DFT results

At the PBEsol0 level, PbSb<sub>2</sub>Te<sub>4</sub> (space group R-3m, No. 166) (+4.5% biaxial (0001) strain at constant perpendicular cell length) shows a theoretical band gap of 1.14 eV. At the rev-vdW-DF2 level, Co<sub>3</sub>Pd<sub>2</sub>Ge<sub>2</sub>Si<sub>3</sub> (space group Cmmm, No. 65) (external pressure of 2 GPa) shows a theoretical band gap of 0.00 eV. At the RPBE level, the hafnium tin oxide HfSnO<sub>4</sub> (space group P-4m2, No. 115) shows a theoretical band gap of 1.83 eV. According to HSEsol, the strontium zirconium oxide SrZrO<sub>3</sub> (space group Imma, No. 74) has a theoretical band gap of 2.63 eV. At the PBEsol level, alpha-Co (space group P6<sub>3</sub>/mmc, No. 194) (external pressure of 5 GPa) shows a theoretical band gap of 0.00 eV. Measurements on Co (P63/mmc) at ambient pressure find a band gap of 0 eV (a metal, no gap). At the MS2 level, the tungsten molybdenum carbide WMoC (space group P3m1, No. 156) (uniaxially strained by -3% along [1-100]) shows a theoretical band gap of 0.00 eV. At the HSE06@PBE level, Ga<sub>7</sub>AlP<sub>3</sub>As<sub>5</sub> (space group Cm, No. 8) (uniaxially strained by -3% along [001]) shows a theoretical band gap of 1.42 eV. According to PBE, Tl3ClBr2 (space group P-6m2) (+3.38% shear strain between [0001] and [1-100]) has a theoretical band gap of 1.83 eV. According to HSE06@PBE, BaSrHfSnO<sub>6</sub> (space group Pmmm, No. 47) has a theoretical band gap of 5.29 eV. At the HSE06 level, BaCaTi2O6 (space group Fm-3m) shows a theoretical band gap of 3.34 eV. According to LDA, the lead scandium zirconium oxide PbSc<sub>2</sub>ZrO<sub>6</sub> (space group R32, No. 155) has a theoretical band gap of 2.34 eV. At the PBE level, Ge<sub>2</sub>BiSbTe<sub>5</sub> (space group P1, No. 1) (P1 site ordering, fraction of unlike pairs = 44%) (remark: doubtful: the gap is so narrow that the bands may be crossed or inverted) shows a theoretical band gap of 0.09 eV. At the HSE06@PBE level, alpha-Hg<sub>3</sub>S<sub>2</sub>Cl<sub>2</sub> (external pressure of 2 GPa) shows a theoretical band gap of 3.05 eV. Experimentally, Hg3S2Cl2 (I213) at ambient pressure has a band gap of 2.56 eV (indirect). According to HSE06@PBE, ordered HfS<sub>0.4</sub>Se<sub>1.6</sub> (space group P-3m1, No. 164) has a theoretical band gap of 1.03 eV. Experiment gives HfS0.4Se1.6 (alloy, CdI2-type layered hexagonal, P-3m1) a band gap of 1.35 eV (300 K, optical absorption). According to PBEsol, the zirconium tungsten molybdenum nitride ZrW<sub>2</sub>MoN<sub>4</sub> (space group P3m1, No. 156) (uniaxially strained by +2% along [11-20]) has a theoretical band gap of 0.00 eV. According to HSE06@PBE, a two-dimensional structure of WSSe has a theoretical band gap of 2.35 eV. At the GLLB-SC level, tetragonal BaTiO<sub>3</sub> (in the unit cell of PbTiO<sub>3</sub>) shows a theoretical band gap of 3.95 eV. As measured, unstrained BaTiO3 (tetragonal, P4mm) has a band gap of 3.26 eV (298 K). According to HSE06, a two-dimensional structure of ordered ZnSe<sub>0.75</sub>Te<sub>0.25</sub> has a theoretical band gap of 2.72 eV. At the LDA level, the molybdenum aluminum carbide Mo<sub>4</sub>AlC<sub>3</sub> (space group P6<sub>3</sub>/mmc, No. 194) (in the unit cell of Nb<sub>4</sub>AlC<sub>3</sub>) shows a theoretical band gap of 0.00 eV. According to LDA, γ-Si<sub>3</sub>N<sub>4</sub> (+1% biaxial (001) strain at constant perpendicular cell length) has a theoretical band gap of 3.04 eV. In the lab, unstrained Si3N4 (γ, spinel, Fd-3m) shows a band gap of 5.05 eV (direct). At the HSE06 level, alpha-LiAlO<sub>2</sub> (space group R-3m, No. 166) ((0001)-plane biaxial strain: -1.2%) shows a theoretical band gap of 8.67 eV. At the LDA level, Li2CdSnS4 (space group Pmn21) (+3.6% biaxial strain in the (001) plane) shows a theoretical band gap of 1.52 eV. As measured, unstrained Li2CdSnS4 (Pmn21) has a band gap of 3.26 eV (powder, diffuse reflectance). According to WC, TaSi<sub>5</sub>C<sub>6</sub> (space group P3m1, No. 156) has a theoretical band gap of 0.00 eV. According to RPBE, the indium aluminum arsenide In<sub>2</sub>Al<sub>5</sub>As<sub>7</sub> (space group I-4m2, No. 119) ((110)-plane biaxial strain: +1.5%) has a theoretical band gap of 1.22 eV.